| Compound | Space group | expt. | Theory | Atomic volume [Å3/atom] |
|---|---|---|---|---|
| zirconium(IV) oxide (ZrO$_2$) | P4$_2$/nmc | volume 11.16 Å³/atom (diffraction) | DFT-PBE | 11.6 |